Simulation summary

r2SCAN+rVV10 run on RaAlInTe₄ [I222], +1.2% axial strain in the [100] direction finished: strain energy = 0.828 meV atom⁻¹, uniaxial stress (tension positive) = 0.588 GPa
optB88-vdW run on Ga₄BAs₅ [I4̄m2] finished: calculated min. direct gap = 0.404 eV
DFT-r2SCAN run on MgInAlO₄ [R3m], +3% [0001] uniaxial strain, lateral dimensions fixed finished: strain energy = 8.008 meV atom⁻¹, uniaxial stress (tension positive) = 7.911 GPa
WC run on GaIn₃As₃Sb [Cm] finished: mean atomic volume = 28.8 Å3/atom
DFT-HSE06 run on Ti₂PtNiGe₂ [P4̄m2] finished: calculated min. direct gap = 1.006 eV
r2SCAN+rVV10 run on CaCd₂PdPt [Cmcm] finished: ΔHf = -0.52 eV per atom
HLE17 run on Ta₂Mn₂Ir₃Rh [Fmmm] finished: density of states within about 0.2 eV of the Fermi energy = 0.570 states/eV per atom, spin polarization near the Fermi level = -75.97 %, largest on-site spin moment = 3.980 μB
TPSSh run on Ag₂NaInBr₄ [P2/m], cell parameters taken from K₂NaInBr₄ finished: calculated min. direct gap = 3.135 eV
PET-OMAD-S (machine-learned potential) run on Y₃NiAl₄ [Im3̄m] (remark: doubtful: the cell and its end members may not have kept one structure) finished: alloy formation enthalpy from the Pm3̄m parent compounds YAl and NiAl = 282.6 meV atom⁻¹
DFT-r2SCAN run on Al₇As₂Sb₅ [R3m] finished: average electron effective mass = 0.14 m_e
DFT (LDA) run on Al₂CTe [I4̄2d] finished: calculated band gap = 0.62 eV
HSE06+D3(BJ) run on PtSeTe [P3̄m1], -0.75% axial strain in the [11̄00] direction finished: min. optical phonon freq. at Γ (imag. as negative) = 51.29 cm⁻¹
PBEsol+U+D3(BJ) run on Ba₂BiSbO₆ [R3̄], cell parameters taken from Sr₂BiSbO₆ finished: min. optical phonon freq. at Γ (imag. as negative) = 58.24 cm⁻¹
DFT-HSE06 run on Ta₃C₂S [P6₃/mmc], cell parameters taken from Ta₃B₂S finished: density of states within about 0.4 eV of the Fermi energy = 0.352 states/eV per atom
MACE-MPA-0+D3(BJ) (machine-learned potential) run on SrCa₂S₃ [P3̄m1] finished: GH = 39.11 GPa, VRH Young's modulus = 96.01 GPa, c11 = 107.5 GPa, c12 = 30.00 GPa, c13 = 38.51 GPa, c33 = 99.37 GPa
r2SCAN+D3(BJ) run on SiP (silicon phosphide) [R3̄m], at a pressure of 4.5 GPa (remark: without LO-TO splitting) finished: top zone-centre optical mode = 582 cm⁻¹ [expt.: SiP (Cmc21) at ambient pressure: highest zone-centre phonon = 554 cm⁻¹ (polarised Raman)]
DFT-PBEsol run on CaMgAl [Imma] finished: min. optical phonon freq. at Γ (imag. as negative) = 127.4 cm⁻¹, λ = 0.353, electron mean free path λ (300 K) = 8.928 nm
DFT-PBEsol run on YScAg [I4mm] (remark: doubtful) finished: electrical resistivity at 300 K = 131.3 micro-ohm cm
DD-r2SCANH run on zinc-blende magnesium telluride, (111) in-plane biaxial strain of -3% finished: calculated band gap = 3.85 eV [expt.: unstrained MgTe (F-43m): band gap = 3.5 eV (quoted in the Experimental column of Table 1)]
DFT-HSE06 run on BiSbO₃ [Pna2₁], +1.5% axial strain in the [100] direction finished: calculated band gap = 3.40 eV
DFT-PBEsol run on Zr₄Nb₃VW₄ [P2/m] finished: mean atomic volume = 18.4 Å3/atom
DFT-HSE06 run on Li₄Ba₂Ca₂SbAs₃ [Cm] finished: As–neighbour distance averaged over the 3 closest atoms = 2.660 Å, Sb–neighbour distance averaged over the 3 closest atoms = 2.737 Å
DFT-PBEsol run on Pb₃CdTe₃S [Pmmm] finished: Debye temperature ΘD from the average sound velocity = 185.8 K
DFT (LDA) run on TiPtAl2 [P4/mmm] (remark: without LO-TO splitting) finished: top zone-centre optical mode = 398 cm⁻¹
DFT-r2SCAN run on CrRh₅ [Cmmm] finished: mean atomic volume = 13.6 Å3/atom
DFT-HSE06 run on Hf₃Co₂Cu [P4/mmm] finished: min. optical phonon freq. at Γ (imag. as negative) = 37.96 cm⁻¹
DFT-r2SCAN run on In₂Ga₂AsSb₃ [Pmm2], (100) in-plane biaxial strain of +2% finished: mean atomic volume = 31.2 Å3/atom
DFT (LDA) run on FePd (iron palladium) [I4₁/amd], (001) in-plane biaxial strain of -0.5% finished: net spin moment = 1.56 μ_B/atom [expt.: unstrained Fe0.5Pd0.5 (alloy, Fm-3m): saturation moment per atom = 1.586 μB]
optB86b-vdW run on Fe₂Pt [Fd3̄m] finished: ΔHf = -0.09 eV per atom
PET-OMat-S (machine-learned potential) run on Ba₂Sb₃AsBi₂ [P1] finished: GH = 8.54 GPa, VRH Young's modulus = 22.98 GPa, maximum zone-centre vibrational frequency of the computational cell = 178.0 cm⁻¹, alloy formation enthalpy from the C2/m parent compounds BaAs₂Bi and BaSb₂Bi = 5.350 meV atom⁻¹, νH = 0.346, longitudinal wave velocity of the polycrystalline aggregate = 2.380 km/s
vdW-DF3-opt1 run on Sn₂S₂SeTe [Pm] finished: density of states within about 0.4 eV of the Fermi energy = 0.184 states/eV per atom
DFT-PBEsol run on SnGeSi₂O₈ [P2/m] finished: directionally averaged hole effective mass (harmonic mean) = 1.306 m_e, GH = 145.7 GPa, VRH Young's modulus = 366.3 GPa, νH = 0.257, longitudinal wave velocity of the polycrystalline aggregate = 8.919 km/s